According to a calculation of effective masses (r²SCAN on HSE06's structure, without spin-orbit coupling), S3 Se1 Sn1 Sr3 (space group Cm) has a mean hole mass of 0.17 mₑ, a density-of-states mass of the electrons of 0.50 mₑ, an electron mass in the lightest direction of 0.07 mₑ, an electron mass in the heaviest direction of 1.08 mₑ, an electrons' distance to the next band at their edge of 0.18 eV and a density-of-states mass of the holes of 0.18 mₑ. According to r²SCAN, with a core hole, Al1 Ru2 Tm1 (space group Fm-3m) (element: Al) has a mean Al 2p3/2 binding energy with a core hole of 71.84 eV and a range of the Al 2p3/2 binding energies over the sites of 0.00 eV. According to r²SCAN+D3, Ba1 Cd1 Cl4 (space group I41/a) has a formation energy of -2.19 eV per atom. According to r²SCAN+rVV10, Ge3SiAs4Se4 (space group Pnn2) has a volume of 25.4 Å³ per atom. According to G0W0 with spin-orbit coupling, InGaS3 (space group P3m1) has a theoretical band gap of 2.29 eV. Experimentally, InGaS3 (P61) has a band gap of 2.73 eV (imaging spectroscopic ellipsometry). At the r²SCAN level, MgPd2Sn2 (space group P3m1) shows a formation energy of -0.54 eV per atom. At the HSE06 level, B4 Ca1 O12 Ta2 (space group P-1) shows a theoretical band gap of 5.66 eV. At the r²SCAN level, F24 Lu4 Na7 Rb5 (space group P21) shows a net magnetic moment of 0.00 μB per atom. At the r²SCAN level, γ-SnF2 (space group P41212) shows a density of 4.73 g/cm³ and a cohesive energy of 4.07 eV/atom. When SnF2 (C2/c) is measured, the cohesive energy is 3.81 eV per atom (heats of formation). When SnF2 (monoclinic, C2/c) is measured, the density is 4.87 g/cm³ (293 K). According to r²SCAN+rVV10, Ca1 Zn2 (space group Imma) has a formation energy of -0.31 eV per atom. Measurements on it find a formation enthalpy of -22.5 kcal/mol (298 K). According to GW (G0W0 from r²SCAN), Ba1 Fe1 H7 Na1 (space group C2221) has a theoretical band gap of 3.36 eV. At the r²SCAN level, CaAl2Si2-type BaCd2As2 shows a volume of 27.7 Å³ per atom. At the PBEsol level, B1 Ga1 O6 Sc2 (space group P21/m) shows a density of 3.87 g/cm³. At the r²SCAN+rVV10 level, SnTaO3F (space group Pc) shows a density of 6.50 g/cm³ and a cohesive energy of 6.14 eV/atom. At the r²SCAN, from the optical spectrum level, Cu6 K1 Se6 (space group Fmmm) (wavelength: 633, thickness: 10) shows a plasma energy of the free electrons of 2.98 eV. According to r²SCAN, Au5 Cu1 (space group P-62m) has a volume of 16.8 Å³ per atom. At the r²SCAN level, LaRuSi2 (space group P21/m) shows a resistivity at 300 K of a square wire 8 nm wide in r2SCAN of 58.2 μΩ cm. According to Boltzmann equation in PET-MAD, on a structure that the potential relaxed and DFT didn't, with Pb's mass set to 40, Be1 Ge1 O4 Pb1 (space group Pnma) (temperature: 300, mass of: Pb, mass: 40.0) has a share of the lattice thermal conductivity that is tunnelling between modes at 300 K by the Boltzmann equation in a learned potential, with one element's mass changed of 8 %, a share of the heat-carrying phonons' scattering that is by four-phonon collisions at 300 K by the Boltzmann equation in a learned potential, with one element's mass changed of 6 % and a free path beyond which half of the heat is carried at 300 K by the Boltzmann equation in a learned potential, with one element's mass changed of 25.0 nm. At the r²SCAN level, TiBeSi (space group P-6m2) shows a volume of 12.6 Å³ per atom. At the r²SCAN+rVV10 level, hafnium tin carbide MAX phase shows a theoretical band gap of 0.00 eV. At the r²SCAN+rVV10 level, Br2 Na5 P1 S4 (space group Amm2) shows a density of 2.44 g/cm³, an energy above competing phases of 59 meV/atom and a cohesive energy of 3.29 eV/atom. According to PBEsol, from the optical spectrum, HfTa15O35 (space group Amm2) (wavelength: 633, thickness: 10) has a plasma energy of the free electrons of 3.69 eV. At the r²SCAN, from the optical spectrum level, Cl4 H1 Zr4 (space group R3m) shows a plasma energy of the free electrons of 2.19 eV. According to PBEsol, Ge1 H1 Sc1 (space group Cmcm) has a logarithmic mean energy of the phonons that couple of 27.9 meV, a London penetration depth without defects of 63 nm, a coherence length without defects of 1671 nm and a product of λ and the phonons' mean square energy of 1012 meV². According to r²SCAN, ZnTa2O6 (space group R3) has a net magnetic moment of 0.00 μB per atom. According to r²SCAN, L10 PdZn (space group P4/mmm) has a formation energy of -0.60 eV per atom. At the r²SCAN+rVV10 with independent particles and HSE06's gap, at long wavelengths level, Cu1 K1 S2 Zn1 (space group I-4m2) shows a long-wave birefringence by independent particles of 0.052 and a long-wave refractive index by independent particles of 2.25. According to PBEsol, harmonic, Al3 Ga2 Ir1 Th3 (space group P-62m) has a lowest optical phonon at Γ (negative if imaginary) by PBEsol of 80 cm⁻¹, a highest phonon at Γ without the LO shift by PBEsol of 324 cm⁻¹, a lowest phonon among the waves that double the cell (negative if imaginary) by PBEsol of 52 cm⁻¹, a most imaginary phonon (negative, or 0 if there is none) by PBEsol of 0 cm⁻¹, a top of the phonon spectrum by PBEsol of 325 cm⁻¹ and a mean phonon frequency by PBEsol of 159 cm⁻¹. According to r²SCAN, Ru2 Te1 Zn1 (space group Fm-3m) has a net magnetic moment of 0.00 μB per atom. At the r²SCAN+D4 level, antimony selenide bromide (space group Pnma) shows a formation energy of -0.49 eV per atom. At the r²SCAN level, rhombohedral bismuth(III) iodide shows an electronic permittivity by r2SCAN of 5.81. When it is measured, the electronic permittivity is 6.4 (along c). According to r²SCAN, Ca2Ag2Be15 (space group R-3m) has a volume of 11.5 Å³ per atom.